First-principles data

r2SCAN+SOC gives WCrGe2Si2 (#38) ((001) biaxial strain, ε = +1%) (remark: doubtful) a density of states within about 0.2 eV of the Fermi level of 0.102 states/eV per atom. DFT (PBE) predicts that BaCeO2F2 (#160) ((10-10) biaxial strain, ε = -1%) (remark: doubtful) has a hole mass (harmonic mean over directions) of 8.751 m_e. PBE+D3(BJ) predicts that ordered In0.25Ga0.75S (#156) (remark: without LO-TO splitting) has a top optical phonon of 345 cm-1. MACE-MPA-0 (machine-learned potential) gives ordered CdS0.5Se0.5 (#156) ((11-20) biaxial strain, ε = +3%) a lowest optical phonon at the zone centre (negative if imaginary) of 39.75 cm⁻¹. DFT (PBE) predicts that Ca2ScTaO6 (#25) (fixed Pb2ScTaO6 cell) has a calculated smallest direct gap of 3.087 eV. GW (G₀W₀@PBE) predicts that HfSnO4 (#65) has a calculated band gap of 3.92 eV. r2SCAN meta-GGA predicts that NbMoGe2Si2 (Pm) (+1.5% biaxial strain in the (001) plane) has a density of states within about 0.4 eV of the Fermi level of 0.327 states/eV per atom, an energy relative to the unstrained cell of 7.281 meV/atom and a mean in-plane stress, positive in tension of 4.983 GPa. MACE-MPA-0 (machine-learned potential) gives In2GaAl3P6 (#8) an energy of formation of -0.45 eV/atom. DFT (PBE) predicts that ordered Cs1.5K0.5AgSb (#6) ((001) biaxial strain, ε = +3%) has a longest distance from Cs to its first shell of neighbours of 4.686 Å and a strain normal to the (001) plane of -3.604 %. DFT (PBEsol) gives niobium phosphide (#109) ((110) biaxial strain, ε = -3%) (remark: without LO-TO splitting) a top optical phonon of 419 cm-1. In experiments on unstrained NbP (I41md), the highest zone-centre phonon is 391 cm⁻¹ (single crystal, Raman at room temperature). DFT (PBEsol) gives In2MnGeTe5 (P3m1) (remark: doubtful: it includes the strain energy of another functional's geometry) an energy of formation of -0.15 eV/atom. SevenNet-l3i5 (machine-learned potential) gives Ti3Ru5 (#229) a volume of 14.6 Å³/atom. PBE+D3(BJ) gives ordered MoS1.5Se0.5 (#25) ((010) biaxial strain, ε = +3.6%) a volume of 19.0 Å³/atom. DFT (PBEsol) gives B2 NiAl (Pm-3m) a density of states within about 0.2 eV of the Fermi level of 0.413 states/eV per atom, a mean Fermi velocity of 7.027 10⁵ m/s, a shear modulus (Hill average) of 78.16 GPa, a Young's modulus (Hill average) of 203.9 GPa, an elastic constant C11 of 222.8 GPa and an elastic constant C12 of 149.5 GPa. Experimentally, it has a shear modulus of 71.5 GPa (B2, 298 K), a Young's modulus of 206 GPa (B2), a C11 of 212 GPa (B2, single crystal, 298 K) and a C12 of 143.2 GPa (single crystal). r2SCAN meta-GGA gives Au2In (I4/mmm) (on the lattice of Au2Al) (remark: without LO-TO splitting) a top optical phonon of 172 cm-1. DFT (PBE) predicts that HfSiGe2 (P-4m2) has a volume of 25.3 Å³/atom.